Simulation summary

GLLB-SC predicts that CsTlBrF2 [Imm2] has a calculated band gap of 3.69 eV.

DFT (PBE) predicts that Pb2HfRuO6 [P4/mmm] (pressurized to 3 GPa) has a calculated band gap of 0.00 eV.

DFT (PBEsol) predicts that Ba2TiSnO6 [Fm-3m] has a calculated band gap of 2.99 eV.

HSE06@PBE predicts that HfGe4SiN8 [R3m] has a calculated band gap of 3.16 eV.

DFT (PBE) predicts that CsLaNb2O7 [P4/mmm] (uniaxial [100] strain of +2%) has a calculated band gap of 1.56 eV.

PW91 predicts that Mg3CdZn2Te6 [Pm] has a calculated band gap of 1.16 eV.

HSE06@PBE gives MgPbCl2Br2 [Cm] a calculated band gap of 3.91 eV.

Experimentally, SrSnO3 (perovskite, Pnma) has an optical gap of 4.06 eV. GLLB-SC predicts that cubic SrSnO3 has a calculated band gap of 3.61 eV.

HSE06@PBE gives InAl2PAs2 [Imm2] (+2.4% equibiaxial strain in (010), other strain components zero) a calculated band gap of 1.61 eV.

Experimentally, CdTe (P63mc) has a band gap of 1.47 eV (film, UV-Vis absorption). PBE0 gives wurtzite CdTe [P63mc] (-2% isotropic strain within the (11-20) plane) a calculated band gap of 2.19 eV.

DFT-LDA gives CdSnO2 [P4mm] a calculated band gap of 0.32 eV.

As measured, SnSSe (alloy, P-3m1) has a band gap of 1.59 eV (nanostructure, diffuse reflectance). GW (G0W0@PBE) gives Janus SnSSe a calculated band gap of 1.36 eV.

r2SCAN meta-GGA gives GaAlN2 [Pmc21] a calculated band gap of 3.56 eV.

DFT (PBEsol) predicts that Hg3SeTe2 [P-3m1] (on the lattice of Cd3SeTe2) has a calculated band gap of 0.00 eV.

optB88-vdW predicts that Ba2HgCuO4 [P4/mmm] has a calculated band gap of 0.00 eV.

DFT (PBEsol) gives KCuVN2 [P-4m2] (uniaxial [110] strain of +2%) a calculated band gap of 0.00 eV.

HSE06@PBE predicts that In2GaYN4 [Pm] (uniaxial ε_[001] = +2%, ε_⊥ = 0) has a calculated band gap of 1.51 eV.

In experiments on unstrained MoP (P-6m2), the band gap is 0 eV (a metal, no gap). DFT (PBE) gives hexagonal MoP (uniaxial ε_[11-20] = +1.6%, ε_⊥ = 0) a calculated band gap of 0.00 eV.

WC gives ScPbAsBr2 [P-6m2] (on the lattice of ScPbPBr2) a calculated band gap of 1.00 eV.

GW (G0W0@PBE) predicts that Cu2ScGaO4 [P-3m1] (pressurized to 3 GPa) has a calculated band gap of 2.30 eV.

When WO3 (phase not stated) is measured, the band gap is 2.8 eV (indirect, approximate). r2SCAN meta-GGA gives WO3 [Cmcm] a calculated band gap of 1.70 eV.

In the lab, unstrained FeAsS (P21/c) shows a band gap of 0.78 eV. DFT-LDA gives FeAsS [P21/c] (+2% biaxial strain in the (100) plane, other dimensions held) a calculated band gap of 0.67 eV.

GW (G0W0@PBE) predicts that ScGa2BN4 [P3m1] has a calculated band gap of 3.40 eV.

In experiments on CsCl (Pm-3m), the band gap is 8.3 eV. DFT (PBEsol) gives CsCl [F-43m] a calculated band gap of 4.48 eV.